With r2SCAN, we obtain for trigonal hafnium zirconium titanium telluride HfZrTiTe6 (P3m1, no. 156) a density of states within about 0.2 eV of the Fermi level of 0.319 states/eV per atom.
With SevenNet-l3i5 (machine-learned potential), we obtain for cubic Cs (cesium) (Im-3m, no. 229) (biaxially strained by -3% in the (111) plane) (remark: doubtful: the result may have an error that comes from the set-up or the analysis) an energy relative to the unstrained cell of 0.000 meV/atom and a mean in-plane stress, positive in tension of 0.000 GPa.
Calculations on monoclinic tungsten molybdenum oxide WMoO6 (P2_1, no. 4) (biaxially strained by -1% in the (001) plane) with PBE0@PBE yield a computed smallest direct gap of 3.588 eV.
With PBEsol, we obtain for tetragonal Hf3CN2 (I4/mmm, no. 139) a volume of 11.6 Å³ per atom.
Calculations on cubic lutetium cobalt germanide Lu3Co6Ge2 (Im-3m, no. 229) with PBE yield a lattice constant a of 8.715 Å.
With PBE+U, we obtain for monoclinic europium titanium boride EuTiB3 (P2_1/m, no. 11) a net magnetic moment of 0.00 μB per atom.
Experimentally, CdCl2 (R-3m) has a refractive index of 1.85 (at 589 nm, middle principal value). With RPBE+D3, we obtain for rhombohedral CdCl2 (cadmium chloride) (R-3m, no. 166) a lowest optical phonon at the zone centre (negative if imaginary) of 110.9 cm⁻¹, a mean electronic relative permittivity of 3.320, a long-wavelength refractive index (mean over directions) of 1.822 and a birefringence (extraordinary less ordinary index) of -0.176.
With PBEsol, we obtain for rhombohedral magnesium cadmium selenide MgCdSe2 (R-3m, no. 166) a shear modulus (Hill average) of 36.51 GPa, a Young's modulus (Hill average) of 92.95 GPa, an elastic constant C11 of 118.0 GPa, an elastic constant C12 of 41.47 GPa and an elastic constant C13 of 45.38 GPa.
Experimentally, WSi2 (I4/mmm) has a highest zone-centre phonon of 450 cm⁻¹ (film, Raman scattering). With PBE, we obtain for hexagonal WSi2 (P6222) (remark: without LO-TO splitting) a highest zone-center phonon frequency of 406 cm⁻¹.
Measurements on CaTiO3 (I4/mcm) find a volume of 11.76 Å³/atom (298 K, diffraction). With PBE, we obtain for tetragonal calcium titanate (I4/mcm, no. 140) a volume of 11.5 Å³ per atom.
With PBEsol, we obtain for monoclinic In2SiGeO7 (Cm, no. 8) (remark: doubtful) a hole mass (harmonic mean over directions) of 2.314 m_e.
Calculations on monoclinic indium scandium aluminum oxide InScAl2O6 (P2_1/c, no. 14) (+1% biaxial (001) strain at constant perpendicular cell length) with PBE yield a lowest optical phonon at the zone centre (negative if imaginary) of -55.77 cm⁻¹.
Calculations on tetragonal intermetallic FeCo2Pd (P4mm, no. 99) with LDA yield a net magnetic moment of 1.60 μB per atom.
With PBE+U, we obtain for orthorhombic barium yttrium iron oxide Ba2YFe4O8 (Cmmm, no. 65) a largest spin moment on one atom of 4.040 μB.
With PET-OMat-S (machine-learned potential), we obtain for monoclinic Ga2AsP (Cm, no. 8) (uniaxially strained by +1% along [001]) a volume of 22.4 Å³ per atom.
With r2SCAN+D3(BJ), we obtain for trigonal WReS2Se2 (P3m1, no. 156) a volume of 19.1 Å³ per atom.
Calculations on cubic intermetallic Rh2CdSn (Fm-3m, no. 225) with PBEsol yield a mean distance to the nearest neighbour of 2.757 Å, a lattice constant a of 6.367 Å and a mean distance from the Cd site to its 8 nearest neighbours of 2.757 Å.
With PBE, we obtain for monoclinic hafnium titanium molybdenum nitride Hf2Ti3Mo3N8 (Pm, no. 6) (at a pressure of 10 GPa) a density of states within about 0.4 eV of the Fermi level of 0.373 states/eV per atom.
With PBE, we obtain for monoclinic indium gallium aluminum arsenide InGa4AlAs6 (Cm, no. 8) (remark: doubtful: it includes the strain energy of another functional's geometry) a formation energy of -0.32 eV per atom.
Calculations on orthorhombic hafnium titanium silicide HfTi3Si8 (C222, no. 21) with PET-MAD-S 1.6 (machine-learned potential) yield a volume of 14.5 Å³ per atom.
With PET-OMat-S (machine-learned potential), we obtain for monoclinic palladium gold cadmium silicide Pd2Au3Cd2Si3 (P2/m, no. 10) (remark: without LO-TO splitting) a highest zone-center phonon frequency of 360 cm⁻¹.
With r2SCAN, we obtain for zinc-blende SiGe (F-43m) a volume of 21.5 Å³ per atom.
Calculations on a nanosheet of HfPtSSe3 (in-plane strain: +1%, biaxial) with MACE-MPA-0+D3(BJ) (machine-learned potential) yield an energy relative to the unstrained cell of 1.992 meV/atom and a mean in-plane stress, positive in tension of 0.840 N/m.
With HSE06, we obtain for hexagonal tin arsenide Sn3As4 (P6_3/m, no. 176) a computed band gap of 0.00 eV.